Computed values

compound, space group, case, functional, remark, result, measured
Pd3NiGe2Si2, Pm, -, PBEsol, -, DOS within ~0.2 eV of EF 0.267 states/eV per atom, -
demicheleite-(Cl) (BiSCl), Pnma, +1.5% uniaxial strain along [001], PET-OMat-S+D3(BJ) (machine-learned potential), -, energy difference ΔE with respect to the unstrained lattice 0.187 meV per atom; stress along the uniaxial loading direction (positive for tension) 0.140 GPa, -
CoBr2, P-3m1, -, PBE, doubtful: the gap is so narrow that the bands may be crossed or inverted, calculated energy gap 0.1 eV, "CoBr2 (P-3m1): band gap = 3.0 eV (film, 1 layer, scanning tunnelling spectroscopy)"
2H-CrSe₂, -, under biaxial strain of +1% in the (0001) plane, LDA, -, energy difference ΔE with respect to the unstrained lattice 2.423 meV per atom; average of the two in-plane principal stresses (tension taken as positive) 2.190 GPa, -
L12 Pt₃Ni, -, -, BLYP, -, bulk modulus B0 194 GPa, -
W₃Hf₂Si₁₀, C2/m, -, PBEsol, -, E_form -0.4 eV per atom, -
BiAsN₂F₂, C2/c, "[001], [010] shear strain component = +1.5%", PBE+D3, "doubtful: the k-points may have missed a band edge, or a crossing of bands", directional harmonic mean hole mass ⟨1/mh*⟩⁻¹ 0.702 m_0, -
Cs₂BiSbO₄, C2, -, PBE, doubtful, directional harmonic mean hole mass ⟨1/mh*⟩⁻¹ 3.400 m_0, -
Mo2S3Se, -, "sheet, +1.5% uniaxial strain along a shortest lattice vector", PBE, doubtful, electron affinity (EA) 4.0 eV, -
AuLi5Cl6, R3, -, PBE, -, length of lattice vector a 6.838 Å; lattice parameter c 19.45 Å; crystal density 2.811 g/cm^3; ⟨dNN⟩ 2.395 Å; minimum first-shell coordination distance d_min of Cl 2.376 Å; distance from chlorine to the furthest atom in its first coordination sphere 2.628 Å, -
Cr2MoN3, P-62m, P-62m order with 42% unlike pairs, SevenNet-l3i5 (machine-learned potential), -, mean atomic volume 9 Å³/atom, -
spinel CdY₂Se₄, -, -, PBE, -, bulk modulus B0 52 GPa, -
Zn₃S₂Se, Imm2, -, PBEsol, -, mean atomic volume 20 Å³/atom, -
WMoO₆, Pm, under biaxial strain of +3% in the (001) plane, revPBE, doubtful, average electron effective mass 1.32 m_0, -
K₂CaC₂O₆, R3̄m, under biaxial strain of +1.5% in the (0001) plane, PBEsol+D3, -, directional harmonic mean hole mass ⟨1/mh*⟩⁻¹ 2.304 m_0, -
Hf₂ZrCrN₄, Pmm2, -, PBEsol, doubtful: it includes the strain energy of another functional's geometry, E_form -1.6 eV per atom, -
Ti₃AlN, Pm3̄m, under uniaxial strain of +1.5% in the [110] direction, PBE, without LO-TO splitting, highest phonon wavenumber at q = 0 (without LO–TO splitting) 639 cm-1, -
SiC, P3m1, at 0.5 gigapascals, LDA, -, DOS within ~0.2 eV of EF 0.192 states/eV per atom, -
PdCoOS, R3m, -1% biaxial strain in the (11-20) plane, PBE, -, mean magnitude of the group velocity on the Fermi surface 2.969 10⁵ m/s; energy difference ΔE with respect to the unstrained lattice 2.702 meV per atom; average of the two in-plane principal stresses (tension taken as positive) -3.372 GPa, -
Sr₂CP₂Cl₂, C2/m, "-3% (001) biaxial strain, out-of-plane dimension fixed", PET-OMat-S+D3(BJ) (machine-learned potential), without LO-TO splitting, highest phonon wavenumber at q = 0 (without LO–TO splitting) 1315 cm-1, -
In₂SeS, -, 2D form, HSE06@PBE, -, calculated minimum vertical band gap 2.661 eV, -
RbAlSiO₄, P6₃, -, PBE, -, average electron effective mass 0.46 m_0, -
IrCoAl₂, P4/mmm, -, PBEsol, -, mean atomic volume 12 Å³/atom, -
Y3GaN4, P3m1, at 4 GPa, PET-OMat-S (machine-learned potential), -, mean atomic volume 16 Å³/atom, -
Si₂GeSn, P6̄m2, under biaxial strain of -1.2% in the (0001) plane, PBEsol, -, mean atomic volume 23 Å³/atom, -
InSb3Se6, R3m, -, vdW-DF-C09, -, E_form -0.4 eV per atom, -
ErTaP₂Cl₂, R3̄m, at 6 gigapascals, HSE03, -, net spin moment 0.4 μB/atom, -
LaAlInN3, P3m1, on the lattice of YAlInN3, PBEsol, -, lowest zone-center optical phonon frequency (negative if imaginary) 70.89 cm-1, -
In6ScBN8, P-42m, -, LDA, doubtful: it includes the strain energy of another functional's geometry, E_form -0.6 eV per atom, -
In₃Ag₅O₄, Cmmm, -, PBEsol, -, calculated energy gap 0.0 eV, -
InTe, C2/m, -, RPBE, doubtful: it includes the strain energy of another functional's geometry, relative total energy (R3m phase taken as zero) 79.23 meV per atom, -
CsKCa₂Sb₂, Pmmm, -, LDA, -, DOS within ~0.2 eV of EF 0.299 states/eV per atom, -